HSE06 predicts that VCrNbC3 (C2) has a calculated energy band gap of 0.0 eV. rev-vdW-DF2 gives FeSi2 (P4/mmm) (-2.4% biaxial strain in the (001) plane) a cell volume per atom of 12 Å3/atom. In the lab, unstrained FeSi2 (P4/mmm) shows a volume of 12.47 Å³/atom (diffraction). PBEsol predicts that YSc2AlN4 (Pm) has a calculated minimum direct band gap of 2.014 eV. r2SCAN predicts that In3Al2P3As2 (Imm2) has a cell volume per atom of 25 Å3/atom. PBEsol gives Ti2TaNbC4 (Pmmm) a bulk modulus K of 302 GPa. Stillinger-Weber (force field) gives CdZn4Se4Te (R3m) (at 1 GPa) a cell volume per atom of 24 Å3/atom. r2SCAN gives Mg2SnSiN4 (I-42m) (at 10 GPa) a wavenumber of the lowest-lying optical phonon at the Brillouin zone centre (negative if imaginary) of 210.3 cm^-1, a mean κ_lat (T = 300 K) of 60.62 W/m·K, a lattice contribution to the thermal conductivity normal to the c axis at 300 K of 65.31 W/m·K, a κL,c(300 K) of 51.23 W/m·K and a κl,avg (300 K, no isotope scattering) of 68.48 W/m·K. PBEsol gives PtCu2Al (F-43m) an E_f of -0.5 eV/atom. r2SCAN predicts that Cu2ZnSiS4 (Pmn21) has a longest center-to-vertex distance in the Cu coordination polyhedron of 2.305 angstrom. HSE06 predicts that Al4P3As (P-4m2) has a cell volume per atom of 21 Å3/atom. HSE06 predicts that TiTaNbIr (F-43m) (-1.5% biaxial strain in the (001) plane, other dimensions held) has a wavenumber of the lowest-lying optical phonon at the Brillouin zone centre (negative if imaginary) of 164.2 cm^-1. r2SCAN+SOC predicts that Zr5Ru3 (P4/mmm) (-1.5% uniaxial strain along [110]) has a cell volume per atom of 19 Å3/atom. SevenNet-0 (machine-learned potential) gives Y2AsTe (R3m) a cell volume per atom of 27 Å3/atom. PBEsol gives C5Ge2Si3 (R3m) an average DOS within approximately ±0.2 eV of the Fermi level of 0.232 states/eV per atom. SevenNet-0 (machine-learned potential) predicts that TiPtNiZn (I-4m2) (-2.25% uniaxial strain along [100], other dimensions held) has a strain energy of 4.385 meV per atom and a tension-positive uniaxial stress of -4.546 GPa. r2SCAN predicts that Ta2O5 (Cmmm) (+1.2% biaxial strain in the (100) plane) has a strain energy of 6.206 meV per atom and a half-trace of the in-plane stress tensor (compression negative) of 5.901 GPa.